At the r²SCAN+U level, monoclinic LaCoO3 (lanthanum cobaltate) (space group P21/m, #11) shows a maximum phonon frequency ω_max at the Gamma point (no NAC) of 666 cm-1. Experimentally, LaCoO3 (R-3c) has a highest zone-centre phonon of 677 cm⁻¹ (Raman). According to r²SCAN, Ti3VMn2C (space group Fd-3m) has a maximum phonon frequency ω_max at the Gamma point (no NAC) of 570 cm-1.